DFT results

According to HSE06, kyanite (Al₂SiO₅) (P-1) has a theoretical widest gap near the Fermi level of 7.720 eV and a theoretical gap between filled and empty levels of 7.720 eV. Experiment gives it a band gap of 9.4 eV (kyanite, 300 K, normal-incidence specular reflectance).
According to B3LYP, Mg2Zn3O5 (Imm2) has a theoretical widest gap near the Fermi level of 3.556 eV and a theoretical gap between filled and empty levels of 3.556 eV. When Zn0.6Mg0.4O (alloy, wurtzite, P63mc) is measured, the optical gap is 4.35 eV (film, 298 K, approximate, excitonic absorption edge, barrier layers, optical transmittance).
According to PBE, substitutional Fe on the Mg site (Fe(Mg)) (site 2 of 2) in rhombohedral magnesium aluminum niobium oxide (Mg₂AlNbO₆) (R3) (1-in-8 replacement) has a theoretical widest gap near the Fermi level of 1.434 eV and a theoretical gap between filled and empty levels of 0.000 eV.
At the LDA level, 2H-MoS₂ (P6₃/mmc) shows a theoretical widest gap near the Fermi level of 0.686 eV and a theoretical gap between filled and empty levels of 0.686 eV.
At the LDA level, trigonal ordered WS₁.₅Te₀.₅ (P3m1) shows a theoretical widest gap near the Fermi level of 0.443 eV and a theoretical gap between filled and empty levels of 0.443 eV.
At the HSEsol level, K2PdCl4 (P4/mmm) (under +0.75% of biaxial strain in the (001) plane) (remark: doubtful) shows a theoretical widest gap near the Fermi level of 3.179 eV. Experimentally, unstrained K2PdCl4 (P4/mmm) has an optical gap of 1.83 eV (single crystal, 8 K, optical absorption).
According to LDA, monoclinic magnesium aluminum nitride (Mg₃Al₂N₄) (C2/c) has a theoretical widest gap near the Fermi level of 2.834 eV and a theoretical gap between filled and empty levels of 2.834 eV.
At the LDA level, AgAuF4 (I4/mcm) shows a theoretical widest gap near the Fermi level of 0.817 eV and a theoretical gap between filled and empty levels of 0.817 eV.
According to HSE06@PBE, orthorhombic ordered W₀.₂₅Mo₀.₇₅S₂ (Pmm2) has a theoretical widest gap near the Fermi level of 1.367 eV and a theoretical gap between filled and empty levels of 1.367 eV.
According to HSE06@PBE, a neutral Y-on-Ta antisite (Y(Ta)) in M'-YTaO₄ (supercell of 24 atoms) has a theoretical widest gap near the Fermi level of 4.215 eV, a theoretical gap between filled and empty levels of 1.439 eV, a net spin moment of the cell of 2 μB and a largest spin moment on one atom of 0.313 μB. When YTaO4 (P2/c) is measured, the optical gap is 5.1 eV (at an unstated temperature, from absorption and luminescence, on a powder).
According to PBE+D3, Te substituting for B in GaBAs2 (P-4m2) (1 in 8) (remark: doubtful: the moment doesn't fit the electron count, so bands are partly filled on this k-mesh) has a theoretical widest gap near the Fermi level of 0.250 eV and a theoretical gap between filled and empty levels of 0.000 eV.
According to HSE06@PBE, monoclinic zinc sulfide (ZnS) (Cm) has a theoretical widest gap near the Fermi level of 3.430 eV and a theoretical gap between filled and empty levels of 3.430 eV. In the lab, ZnS (sphalerite, F-43m) shows a band gap of 3.54 eV (298 K).
At the HSE03 level, rhombohedral ordered InP₀.₂As₀.₈ (R3m) shows a theoretical widest gap near the Fermi level of 0.375 eV and a theoretical gap between filled and empty levels of 0.375 eV.
According to HSE06, an ultrathin sheet of Sn₂GeS₂Se₄ has a theoretical widest gap near the Fermi level of 1.108 eV and a theoretical gap between filled and empty levels of 1.108 eV.
According to HSE03, a neutral Al vacancy (V(Al)) (site 2 of 3) in rhombohedral indium aluminum nitride (InAl₅N₆) (R3) (supercell of 24 atoms) has a theoretical widest gap near the Fermi level of 1.592 eV, a theoretical gap between filled and empty levels of 0.641 eV, a net spin moment of the cell of 3 μB and a largest spin moment on one atom of 0.572 μB.
At the AM05 level, a neutral Zn vacancy in Mg3ZnO4 (R-3m) (32-atom cell) shows a theoretical widest gap near the Fermi level of 3.653 eV and a theoretical gap between filled and empty levels of 0.000 eV.
At the HSE06@PBE level, tetragonal HfZrGe₂O₈ (I-4) shows a theoretical widest gap near the Fermi level of 6.247 eV and a theoretical gap between filled and empty levels of 6.247 eV.
According to PBE0, neutral Cu in an interstitial position (Cuᵢ) in schafarzikite-type NiSb₂O₄ (supercell of 28 atoms) (remark: not the ground state; doubtful: the moment doesn't fit the electron count, so bands are partly filled on this k-mesh) has a theoretical widest gap near the Fermi level of 1.712 eV, a theoretical gap between filled and empty levels of 0.000 eV, a net spin moment of the cell of 8 μB and a largest spin moment on one atom of 1.721 μB.
According to PBEsol, NaNO2 (Imm2) has a theoretical widest gap near the Fermi level of 2.418 eV and a theoretical gap between filled and empty levels of 2.418 eV. As measured, it has an optical gap of 3.14 eV (293.15 K, optical absorption edge).
At the HSE06 level, alpha-Si₃N₄ (P31c) shows a theoretical widest gap near the Fermi level of 6.064 eV and a theoretical gap between filled and empty levels of 6.064 eV. In the lab, it shows an optical gap of 5.6 eV (powder, diffuse reflectance edge).
At the HSE06@PBE level, substitutional Au on the Mg site (Au(Mg)) in rutile-type MgF₂ ((001)-oriented, in-plane biaxial strain of +1.5%, 1 of 8 sites doped) (remark: doubtful) shows a theoretical widest gap near the Fermi level of 2.580 eV. In the lab, undoped MgF2 (P42/mnm) shows a band gap of 12.2 eV.
At the PBE level, cubic lead chloride (PbCl₂) (Fm-3m) shows a theoretical widest gap near the Fermi level of 3.396 eV and a theoretical gap between filled and empty levels of 3.396 eV. As measured, PbCl2 (orthorhombic, Pnma) has a band gap of 4.88 eV (298 K).
At the r2SCAN level, a neutral O vacancy (V(O)) (next to 2 Al and 1 Ge) in monoclinic Ga₂Al₂GeO₈ (C2/m) (supercell of 26 atoms) shows a theoretical widest gap near the Fermi level of 2.320 eV and a theoretical gap between filled and empty levels of 2.320 eV.
At the revTPSS level, a sheet of ZrNCl shows a theoretical widest gap near the Fermi level of 1.974 eV and a theoretical gap between filled and empty levels of 1.974 eV.
According to RPBE, substitutional P on the S site (P(S)) (next to 2 Mg and 2 Zn) in orthorhombic ordered Mg₀.₂₅Zn₀.₇₅S (Pmm2) (doped with 12.5% phosphorus and biaxially strained by +3% in the (001) plane) (remark: doubtful) has a theoretical widest gap near the Fermi level of 1.738 eV. As measured, Mg0.25Zn0.75S (alloy, P63mc) has a band gap of 3.95 eV (film, 300 K, optical transmission).
At the PBE0@PBE level, a neutral Mg-on-Zn antisite (Mg(Zn)) in monoclinic magnesium cadmium zinc oxide (MgCdZnO₃) (Cm) (24-atom supercell at +1% (11-20) epitaxial strain) shows a theoretical widest gap near the Fermi level of 3.470 eV and a theoretical gap between filled and empty levels of 3.470 eV.
According to HSE06@PBE, a neutral Te vacancy (site 2 of 6) in BiSb3Te6 (Cm) (30-atom cell) has a theoretical widest gap near the Fermi level of 0.452 eV and a theoretical gap between filled and empty levels of 0.452 eV. In experiments on undoped BiSb3Te6 (alloy, R-3m), the band gap is 0.17 eV (FTIR absorption edge).
According to rSCAN, substitutional P on the Si site (P(Si)) (site 4 of 7) in monoclinic ordered Ge₀.₁₂₅Si₀.₈₇₅ (Pm) (3.57% P doping) has a theoretical widest gap near the Fermi level of 0.424 eV and a theoretical gap between filled and empty levels of 0.000 eV.
According to r2SCAN, Cu substituting for Cd in Cd2SnO4 (Pbam) (1 in 8) has a theoretical widest gap near the Fermi level of 0.561 eV and a theoretical gap between filled and empty levels of 0.561 eV.
At the r2SCAN level, Br substituting for S in MgCdSSe (R3m) (1 in 7) shows a theoretical widest gap near the Fermi level of 2.153 eV and a theoretical gap between filled and empty levels of 0.000 eV.
At the r2SCAN level, substitutional In on the Mg site (In(Mg)) (site 2 of 2) in monoclinic cadmium magnesium zinc telluride (CdMg₂ZnTe₄) (Cm) (12.5% In doping) shows a theoretical widest gap near the Fermi level of 1.139 eV and a theoretical gap between filled and empty levels of 0.000 eV.
At the HSE06@PBE level, monoclinic cesium lithium chloride (Cs₂LiCl₃) (P2₁/m) shows a theoretical widest gap near the Fermi level of 6.401 eV and a theoretical gap between filled and empty levels of 6.401 eV.